Computed values

We ran r²SCAN+D3(BJ) on Al2SeSCl2 (Pm) and found that its median ħω of optical transitions is 8.090 eV.
When BaSrInSbO6 (F-43m) (lattice parameters set to BaSrNiSbO6 values) is calculated with r²SCAN, the average nearest-neighbour interatomic distance is 2.109 Å and the mean bond length between the In site and its 6 nearest neighbours is 2.046 Å.
When wolframite-type FeVO4 (P2/c) is calculated with HSE, the calculated bandgap is 2.32 eV. Experimentally, FeVO4 (phase I, P-1) has a band gap of 2.1 eV.
We ran PET-OMAD-S (machine-learned potential) on the Sc-Pt-Ag compound Sc4PtAg3 (P4/mmm) and found that its E_form is -0.54 eV/atom.
When CrMoB4 (P6/mmm) is calculated with HSE, the magnetic moment is 0.39 μB per atom.
We ran r²SCAN on the Y-Cr-Rh compound YCrRh6 (P4/mmm) and found that its elastic tensor component C33 is 311.9 GPa, its elastic tensor component C44 is 121.7 GPa, its Poisson's ratio ν_H in the Hill approximation is 0.279, its longitudinal wave velocity of the polycrystalline aggregate is 5.796 km/s, its transverse wave speed c_T in a polycrystalline solid is 3.209 km/s and its elastic Debye temperature θ_D is 434.7 K.
When Sn6TeSe (Pmm2) (+1.6% equibiaxial strain in (010), other strain components zero) is calculated with GGA-PBEsol, the average nearest-neighbour interatomic distance is 2.982 Å, the minimum first-shell distance around Sn is 2.872 Å and the maximum distance from Sn to its first-shell neighbors is 3.288 Å.
We ran PET-OMat-S (machine-learned potential) on the Y-Mn-Pt compound Y2MnPt9 (I4/mmm) (remark: not the ground state) and found that its V/N is 16.8 Å³ per atom.
When tin telluride (SnTe2) (Pa-3) is calculated with r²SCAN, the K_0 is 32 GPa.
When Rb3ReO4 (Imm2) (+1.2% uniaxial strain along [001]) is calculated with r²SCAN, the calculated bandgap is 2.10 eV.
When hafnium titanium nickel silicide (HfTiNi2Si2) (R3m) (under biaxial strain of -1.5% in the (0001) plane) is calculated with HSE, the V/N is 14.6 Å³ per atom.
When Tl2MnSiTe4 (I-42m) is calculated with WC, the calculated bandgap is 0.46 eV.
When chromium tantalum vanadium boride (CrTa4VB6) (P2/m) is calculated with MACE-MPA-0 (machine-learned potential) (remark: without LO-TO splitting), the top zone-centre optical mode is 699 cm^-1.
When platinum nickel germanide (PtNi3Ge2) (P-6m2) is calculated with PET-OMat-S (machine-learned potential) (remark: without LO-TO splitting), the top zone-centre optical mode is 277 cm^-1.
When tin platinum sulfide (SnPt4S10) (C2/m) (under 3 GPa) is calculated with rev-vdW-DF2 (remark: doubtful: the gap is so narrow that the bands may be crossed or inverted), the calculated smallest direct gap is 0.475 eV.
When SrCaNI (P63mc) is calculated with BEEF-vdW, the conduction-band effective mass is 0.27 m_0.
When Fe3As2O8 (P-1) (+2% equibiaxial strain in (001), other strain components zero) is calculated with PBEsol+DMFT, the largest screened d-shell local moment in the paramagnetic phase is 3.878 Bohr magnetons and the maximum instantaneous local moment of a d shell is 3.895 Bohr magnetons.
When InBr (Cmcm) is calculated with GGA-PBEsol, the maximum distance from Br to its first-shell neighbors is 3.210 Å.
When powellite (CaMoO4) (under biaxial strain of -2% in the (001) plane) is calculated with LDA, the elastic strain energy is 6.665 meV atom⁻¹ and the average in-plane stress (tensile positive) is -4.540 GPa.
We ran rVV10 on C3H3N7S3 (P-1) (remark: doubtful) and found that its conduction-band effective mass is 1.27 m_0.
We ran LDA on calcium iron iridium germanide (CaFeIrGe2) (I-4m2) and found that its density of states within about 0.2 eV of the Fermi energy is 0.703 states/eV per atom, its degree of spin polarisation around E_F is -29.18 %, its shear modulus (VRH average) is 59.66 GPa, its VRH Young's modulus is 154.9 GPa, its elastic tensor component C11 is 204.7 GPa and its elastic tensor component C12 is 80.64 GPa.
When DyCu2Si2 (I4/mmm) is calculated with GGA-PBEsol, the magnetic moment is 0.94 μB per atom.
When niobium vanadium phosphide (NbV2P) (Cmcm) (under biaxial strain of -1% in the (001) plane) is calculated with r²SCAN, the a-axis lattice constant is 3.268 Å, the b lattice parameter is 9.133 Å, the unit cell dimension c is 7.413 Å, the density ρ is 6.778 g/cm³, the average nearest-neighbour interatomic distance is 2.406 Å and the minimum first-shell distance around V is 2.357 Å.
We ran evGW0@r²SCAN on BClBrI (P21/m) (under biaxial strain of -0.5% in the (010) plane) and found that its calculated bandgap is 6.68 eV.
When cinnabar-type HgSe (P3221) (at 0.5 GPa) is calculated with r²SCAN+D3(BJ), the V/N is 25.9 Å³ per atom. In the lab, HgSe (F-43m) at ambient pressure shows a volume of 27.98 Å³/atom (diffraction).
We ran rMS-RPBEl on barium yttrium manganese phosphide (BaYMn4P4) (P4/mmm) (under 6 GPa) and found that its magnetic moment is 0.72 μB per atom.
We ran rev-vdW-DF2 on epsilon-O (C2/m) (at 6 GPa) and found that its V/N is 9.6 Å³ per atom.
When C16H14IN3Se2 (P1) is calculated with HSEsol, the calculated smallest direct gap is 3.598 eV.
We ran SevenNet-l3i5 (machine-learned potential) on cobalt ruthenium nickel silicide (Co3RuNi4Si4) (Pm) (remark: doubtful: it relaxed to a cell whose proportions differ from the given one's by over 8%) and found that its V/N is 11.4 Å³ per atom.
We ran PET-OMat-S (machine-learned potential) on cobalt platinum palladium germanide (CoPt2PdGe4) (Pm) and found that its shear modulus (VRH average) is 51.41 GPa, its VRH Young's modulus is 137.1 GPa, its Poisson's ratio ν_H in the Hill approximation is 0.333, its longitudinal wave velocity of the polycrystalline aggregate is 4.313 km/s, its transverse wave speed c_T in a polycrystalline solid is 2.158 km/s and its elastic Debye temperature θ_D is 286.6 K.
We ran HSE on the Ti-Fe-Zn compound TiFe2Zn (P4/mmm) (remark: doubtful) and found that its calculated bandgap is 0.00 eV.
When the Au-Cu-Mg-Zn compound AuCu4Mg3Zn (Fmm2) is calculated with MS1, the density of states within about 0.2 eV of the Fermi energy is 0.289 states/eV per atom.